{"formula": "AuNb3Ta2", "sg": "Cmmm, #65", "xc": "optB88-vdW", "remark": "doubtful: it includes the strain energy of another functional's geometry", "alloy formation enthalpy from the Cmmm parent compounds Nb5Au and Ta5Au [meV atom⁻¹]": 19.26}
{"formula": "RbCs3F8", "sg": "Immm, #71", "xc": "PET-MAD-S 1.6 (machine-learned potential)", "bulk modulus [GPa]": 18}
{"formula": "Al2CuNi2", "sg": "P3m1, #156", "xc": "SevenNet-l3i5 (machine-learned potential)", "remark": "without LO-TO splitting", "highest phonon wavenumber at q = 0 (without LO–TO splitting) [cm⁻¹]": 384}
{"formula": "Cu2CeSi2", "sg": "I4/mmm, #139", "case": "(100) surface, d_slab = 8.1 Å", "xc": "hybrid DFT (HSE06)", "work function φ [eV]": 3.9}
{"formula": "Pb5STeSe3", "sg": "Imm2, #44", "xc": "hybrid DFT (HSE06)", "atomic volume [Å³/atom]": 30}
{"formula": "La2Pd3Zn4Al", "sg": "P-4m2", "case": "neutral Pd vacancy (5-fold site), 30-atom cell, from the pure elements", "xc": "PET-OMat-S (machine-learned potential)", "energy of formation [eV]": 1.6}
{"formula": "BaAgSb", "sg": "I41md", "case": "(100) surface, 4.7 Å film", "xc": "DFT (r2SCAN)", "electron affinity [eV]": 1.5}
{"formula": "V4GaGe", "sg": "P4/mmm", "case": "Si substituting for Ge, 1 in 4", "xc": "DFT-PBEsol", "average DOS within approximately ±0.4 eV of the Fermi level [states/eV per atom]": 0.782}
{"formula": "FeSr2O3", "sg": "Immm, #71", "case": "(010) surface, d_slab = 7.6 Å", "xc": "DFT (r2SCAN)", "magnetic moment per atom [Bohr magnetons per atom]": 0.7}
{"formula": "TlSn2Br5", "sg": "Fmmm", "case": "Sb substituting for Sn, 1 in 8", "xc": "hybrid DFT (HSE06)", "remark": "doubtful: it includes the strain energy of another functional's geometry", "energy of substitution [eV]": 1.9}
{"formula": "trirutile Ta2NiO6", "xc": "WC", "highest spin magnetic moment among all atomic sites [μ_B]": 1.566, "observed": "ordered moment 1.6 μB (for Ni, 1.5 K, neutron powder diffraction)"}
{"formula": "SnGeCSi5", "sg": "P222, #16", "xc": "DFT-PBEsol", "calculated energy band gap [eV]": 0.0}
{"formula": "SnSi2", "sg": "P2/m", "case": "neutral Si vacancy (site 4 of 4), 24-atom cell, Si-rich", "xc": "hybrid DFT (HSE06)", "remark": "doubtful: it includes the strain energy of another functional's geometry", "energy of formation [eV]": 2.0}
{"formula": "Mo2TiZrC4", "sg": "P-1, #2", "case": "Nb(Zr) defect, substituted fraction x = 1/4", "xc": "DFT (r2SCAN)", "average DOS within approximately ±0.4 eV of the Fermi level [states/eV per atom]": 0.308}
{"formula": "Al3Ga5Sb8", "sg": "Cm, #8", "case": "v(Sb)^{0} defect (site 7 of 8), vs. pure elements, 48 atoms/cell", "xc": "hybrid DFT (HSE06)", "remark": "doubtful: it includes the strain energy of another functional's geometry", "energy of formation [eV]": 3.7}
{"formula": "Ca2RuRh3Si4", "sg": "P-4m2", "case": "Co substituting for Rh (site 2 of 3), 1 in 12", "xc": "hybrid DFT (HSE06)", "average DOS within approximately ±0.4 eV of the Fermi level [states/eV per atom]": 0.277}